DFT results

[DFT (r2SCAN)] Ca₃Pd₄P₄ [Immm, #71]: volume = 17.4 Å³ per atom
[DFT (r2SCAN)] Nb₃Sb₂Te₅ [P4₂/mnm, #136]: volume = 24.2 Å³ per atom
[r2SCAN+rVV10] In₅Bi₂Te [Cm, #8]: volume = 29.1 Å³ per atom
[DFT (r2SCAN)] Mn₂Pt₆B [Fm-3m, #225]: volume = 14.6 Å³ per atom
[DFT (r2SCAN)] ellisite (Tl₃AsS₃) [R3m, #160]: volume = 27.7 Å³ per atom [lab value: volume = 26.41 Å³/atom (diffraction)]
[DFT (r2SCAN)] Zr₄GeC₂ [Cmcm, #63]: volume = 16.4 Å³ per atom
[DFT (r2SCAN)] YAu₃Ga₂ [C2/m, #12]: volume = 18.9 Å³ per atom
[DFT (r2SCAN)] Li₃V₆O₁₆ [Pm, #6]: volume = 10.9 Å³ per atom
[r2SCAN+U] ZnNiGeO₄ [P4₁22, #91]: volume = 10.2 Å³ per atom
[DFT (r2SCAN)] ScHf₄N [C2/c, #15]: volume = 19.4 Å³ per atom
[DFT (r2SCAN)] foordite tin niobate: volume = 13.0 Å³ per atom [lab value: volume = 12.87 Å³/atom (diffraction)]
[DFT (r2SCAN)] Ba₃Fe₁₀SnO₂₀ [C2/m, #12]: volume = 14.0 Å³ per atom
[r2SCAN+rVV10] α-tin [Fd-3m, #227], spin polarization neglected: volume = 34.9 Å³ per atom [lab value: Sn (Fd-3m): volume = 34.19 Å³/atom (diffraction)]
[r2SCAN+rVV10] LaNiSb [P6₃/mmc, #194]: volume = 23.5 Å³ per atom
[DFT (r2SCAN)] NiFeV₄O₁₂ [P2/m, #10]: volume = 11.1 Å³ per atom
[DFT (r2SCAN)] Cr2C [Pnnm]: volume = 10.6 Å³ per atom
[DFT (r2SCAN)] rock salt zirconium monoboride [Fm-3m, #225]: volume = 14.8 Å³ per atom
[r2SCAN+rVV10] Ga₂AlAsSe₃ [Cm, #8]: volume = 24.1 Å³ per atom
[DFT (r2SCAN)] Ni4N [Pm-3m]: volume = 10.1 Å³ per atom
[DFT (r2SCAN)] Er3GeN2 [P63/mmc]: volume = 16.8 Å³ per atom
[DFT (r2SCAN)] KGaGeS₄ [P2₁, #4]: volume = 27.0 Å³ per atom
[r2SCAN+rVV10] BaAl₄Se₇ [Pc, #7]: volume = 26.2 Å³ per atom [lab value: volume = 25.32 Å³/atom (93 K, diffraction)]
[DFT (r2SCAN)] Hf₃P₂ [Pnma, #62]: volume = 17.9 Å³ per atom [lab value: volume = 17.84 Å³/atom (293 K, diffraction)]
[r2SCAN+rVV10] Cu₂₇Se₂₀ [R3m, #160]: volume = 18.2 Å³ per atom